DFT results

In3GaP4 (P-43m) (-1.2% uniaxial strain along [110]) was studied in PBE0@PBE, where its calculated Eg^dir equals 2.278 eV. Experiment gives In0.75Ga0.25P (P63mc) a band gap of 1.6 eV (nanostructure, 10 K, photoluminescence assigned to band-to-band emission).
Within PBE0@PBE, Si₃GeN₄SeO (P1, no. 1) (+1.5% (100) biaxial strain) is found to have a calculated Eg^dir of 5.702 eV.
Within LAK, ZrSiO₄ (P4̄2₁m, no. 113) is found to have a calculated Eg^dir of 3.268 eV.
Within GW (G₀W₀@PBE), zinc-blende SrO is found to have a calculated Eg^dir of 4.941 eV. In the lab, SrO (NaCl structure, Fm-3m) shows a smallest direct gap of 5.79 eV (2 K, at X).
Within HSE03, HgSnS₂ (P6̄m2, no. 187) is found to have a calculated Eg^dir of 0.531 eV.
Within DFT-PBEsol, MgSiO3 (Cm) is found to have a calculated Eg^dir of 1.591 eV. Measurements on MgSiO3 (enstatite, Pbca) find a band gap of 8.8 eV (300 K, normal-incidence specular reflectance).
Within revTPSS, In₃Ga₃WO₁₂ (R3, no. 146) is found to have a calculated Eg^dir of 2.289 eV.
LaLuTa2O8 (P2) was studied in DFT-PBE, where its calculated Eg^dir equals 4.154 eV.
Within GW (G₀W₀@PBE), rock-salt SrSe (Fm-3m) is found to have a calculated Eg^dir of 4.197 eV. In the lab, it shows a smallest direct gap of 4.47 eV (NaCl type, single crystal, 2 K, direct gap at X point).
BN (F4̄3m, no. 216) (+2% (001) biaxial strain) was studied in DFT (LDA), where its calculated Eg^dir equals 8.210 eV. When BN (hexagonal (h-BN), P63/mmc) is measured, the smallest direct gap is 6.4 eV (film, 300 K, photocurrent spectroscopy).
Within HSE06@PBE, Cd2SSe (P-4m2) (-3% biaxial strain in the (001) plane) is found to have a calculated Eg^dir of 1.571 eV.
ordered Ge₀.₅Si₀.₅O₂ (Cmmm, no. 65) ([001] axis strained uniaxially by +2%) was studied in DFT-PBE, where its calculated Eg^dir equals 2.759 eV.
Within revTPSS, GaAlN2 (P3m1) (+1% biaxial strain in the (0001) plane) is found to have a calculated Eg^dir of 2.602 eV.
Within DFT-PBEsol, CdZnS2 (Cm) (on the lattice of CdZnSe2) is found to have a calculated Eg^dir of 1.024 eV.
Within DFT-PBEsol, GaAl2BAs4 (Cm) (+2.4% uniaxial strain along [100], other dimensions held) is found to have a calculated Eg^dir of 0.198 eV.
Within DFT-r2SCAN, orthorhombic InS (+3% [100]/[001] shear strain) is found to have a calculated Eg^dir of 1.984 eV. As measured, unstrained InS (orthorhombic, Pnnm) has a smallest direct gap of 2.58 eV (single crystal, 10 K, optical absorption).